Simulation summary

We ran PBEsol on Ga3BP4 (space group I-42m) (Fmm2 order) and found that its volume is 17.6 Å³ per atom. When yttrium orthoferrite (space group R3̄c) is calculated with r2SCAN, the volume is 11.4 Å³ per atom. When YFeO3 (Pnma) is measured, the volume is 11.19 Å³/atom (diffraction). We ran PBEsol on Fe₂Co₃PtNi₂ (space group Pmm2) and found that its volume is 11.3 Å³ per atom. We ran r2SCAN on LaPtPdIn₂ (space group P4/nmm) (remark: doubtful: it relaxed to a cell whose proportions differ from the given one's by over 8%) and found that its volume is 22.9 Å³ per atom.